## V4PtZn in P4/mmm
DFT-HSE06 results
volume: 13.7 Å3/atom

## Ga2AlPSb2 in I-4m2
DFT-PBEsol results
volume: 25.7 Å3/atom

## CsK2I3 in P-3m1
vdW-DF results
electron effective mass m*: 0.34 m_e

## Ca4N2HI in R-3m
PET-MAD-S 1.6+D3(BJ) (machine-learned potential) results
softest optical mode frequency at q = 0 (negative if unstable): 71.10 1/cm

## NbPt4 in I4/m
HISS results
remark: without LO-TO splitting
highest Γ-point phonon frequency: 175 1/cm

## Ag2ScInS4 in I-4, +3.6% [001]/[100] shear strain
AM05 results
calculated energy gap: 1.53 eV

## NaAg3ZrSe4 in P-43m
MS1 results
electron effective mass m*: 0.28 m_e

## CaAl2C2 in P-3m1
PET-OMat-S+D3(BJ) (machine-learned potential) results
volume: 12.7 Å3/atom

## In3As2N in Cmc21
MACE-MPA-0 (machine-learned potential) results
maximum phonon frequency at Γ (simulation cell): 437.4 1/cm
formation energy referenced to the P63mc phases of InN and InAs: 52.79 meV per atom

## Cu2Al2SeS3 in C2
MACE-MPA-0 (machine-learned potential) results
softest optical mode frequency at q = 0 (negative if unstable): 70.03 1/cm

## Au5Ag in P-62m, +1.5% [0001]/[11-20] shear strain
EAM (force field) results
remark: without LO-TO splitting
highest Γ-point phonon frequency: 140 1/cm

## rubidium hexafluorotantalate (RbTaF6) in Fm-3m, uniaxial [001] strain of -1%
DFT-PBEsol results
average high-frequency dielectric constant: 1.716
zero-frequency electronic refractive index (directional average): 1.310
birefringence n∥ − n⊥ relative to the optic axis: 0.002

## CaZnSn in P63/mmc
DFT-PBEsol results
ρλ figure of merit for c-axis transport: 42.79 10⁻¹⁶ Ω m²

## Ag2CuSbS4 in I-42m
WC results
volume: 22.1 Å3/atom

## TiS3 in Cmcm, +1.5% biaxial strain in the (010) plane
LDA (VWN) results
remark: doubtful: the gap is so narrow that the bands may be crossed or inverted
calculated minimum direct energy gap: 0.102 eV
experiment: unstrained TiS3 (P21/m): band gap 1.0 eV

## Na2Ga2OSe3 in C2, uniaxial [010] strain of +0.5%
PET-OMat-S (machine-learned potential) results
strain energy: 0.066 meV per atom
uniaxial stress (tension positive): 0.184 GPa